Within MEAM (force field), rhombohedral C3Si2 [R3m, no. 160] (ε_biax = -1% in the (11-20) plane) is found to have a mean atomic volume of 8.7 Å3/atom.

K2TaNbO6 [R3m] (-1.5% biaxial strain in the (11-20) plane) was studied in GGA-PBE, where its mean atomic volume equals 13.0 Å3/atom.

Within MACE-MPA-0 (machine-learned potential), orthorhombic scandium aluminum nitride (Sc4Al3N7) [Immm, no. 71] (ε_biax = +2.4% in the (001) plane) is found to have a mean atomic volume of 10.7 Å3/atom.

Within PET-MAD-S 1.6 (machine-learned potential), orthorhombic rhenium boride (Re3B) [Cmcm, no. 63] (-1.5% strain applied along the [100] axis) is found to have a mean atomic volume of 12.3 Å3/atom. Experimentally, unstrained Re3B (Cmcm) has a volume of 12.21 Å³/atom (diffraction).

Within EAM (force field), CsCl-type TaW is found to have a mean atomic volume of 16.8 Å3/atom.

trigonal W4S3Se5 [P3m1, no. 156] (ordered P3m1 structure with 30% unlike-atom pairs) was studied in GFN1-xTB (tight binding), where its mean atomic volume equals 18.0 Å3/atom.

Within GGA-PBEsol, orthorhombic TaNb5As2P4 [Imm2, no. 44] (ε_biax = +0.5% in the (001) plane) is found to have a mean atomic volume of 16.1 Å3/atom.

Within GGA-PBEsol, cubic hafnium niobium carbide (Hf3NbC4) [Pm-3m, no. 221] (under 8 GPa pressure) is found to have a mean atomic volume of 11.6 Å3/atom.

Within PET-OMAD-S (machine-learned potential), trigonal TaNbCN [P3m1, no. 156] is found to have a mean atomic volume of 13.4 Å3/atom.

Within PBE+U, monoclinic cesium chromium oxide (Cs2Cr4O7) [Cm, no. 8] is found to have a mean atomic volume of 14.0 Å3/atom.

Within EAM (force field), cubic Au-Cu compound AuCu2 [Fd-3m, no. 227] is found to have a mean atomic volume of 13.6 Å3/atom.

Within PET-OMAD-S (machine-learned potential), trigonal CdAs2O6 [P-31m, no. 162] (ε_biax = +2% in the (0001) plane) is found to have a mean atomic volume of 11.6 Å3/atom. In experiments on unstrained CdAs2O6 (P-31m), the volume is 10.91 Å³/atom (293 K, diffraction).

tetragonal tantalum molybdenum carbide (Ta2MoC3) [I4/mmm, no. 139] (-3% strain applied along the [100] axis) was studied in PET-OMat-S (machine-learned potential), where its mean atomic volume equals 10.8 Å3/atom.

Within GGA-PBE, cubic bismuth chloride (BiCl3) [Pm-3m, no. 221] (ε_biax = +1% in the (001) plane) is found to have a mean atomic volume of 40.8 Å3/atom. Measurements on unstrained BiCl3 (Pna21) find a volume of 27.58 Å³/atom (diffraction).

Within PET-OMAD-S (machine-learned potential), trigonal hafnium molybdenum nitride (HfMoN2) [P-3m1, no. 164] (+0.75% strain applied along the [1-100] axis) is found to have a mean atomic volume of 10.8 Å3/atom.

Within vdW-DF-cx, wurtzite CdS [P63mc, no. 186] is found to have a mean atomic volume of 25.3 Å3/atom. Experiment gives it a volume of 25.12 Å³/atom (diffraction).